First-principles data

MgSrTe2 [R-3m] / MACE-MPA-0 (machine-learned potential) / formation energy: -1.27 eV per atom
K2Na2HgAs2 [R-3m] / GGA-PBEsol / formation energy: -0.38 eV per atom
Ba2AuAs [Fm-3m] / HSE (remark: doubtful: it includes the strain energy of another functional's geometry) / formation energy: -1.05 eV per atom
AgReF6 [R-3] / r²SCAN / net magnetic moment: 0.25 μB per atom
PbLi2GeTe2SSe [Cm] / MACE-MPA-0 (machine-learned potential) / volume: 27.6 Å³ per atom
TaIrCu2 [I4/mmm] / vdW-DF / volume: 14.7 Å³ per atom
Pd3ScMg2 [P4/mmm] / sX-LDA / density of states within about 0.2 eV of the Fermi level: 0.367 states/eV per atom
Cd2NF [I4_1/amd] / PET-MAD-S 1.6 (machine-learned potential) / lowest optical phonon at the zone centre (negative if imaginary): -38.17 cm⁻¹
hexagonal ZnTe [P6_3mc], +3% uniaxial strain along [0001] / GGA-PBEsol / volume: 28.4 Å³ per atom [measured: unstrained ZnTe (P63mc): volume 27.59 Å³/atom (diffraction)]
SrPtGa2 [R-3m] / BEEF-vdW / density of states within about 0.2 eV of the Fermi level: 0.831 states/eV per atom / mean Fermi velocity: 4.305 10⁵ m/s
Hg2BeSSe2 [P3m1] / HISS / theoretical smallest direct gap: 0.822 eV / hole mass (harmonic mean over directions): 0.257 m_e
CuYS2 [P-42_1m] / PET-OMAD-S (machine-learned potential) / elastic constant C44: 26.10 GPa / Poisson's ratio (Hill average): 0.334 / longitudinal speed of sound in a polycrystal: 5.197 km/s / transverse speed of sound in a polycrystal: 2.592 km/s / elastic Debye temperature: 320.0 K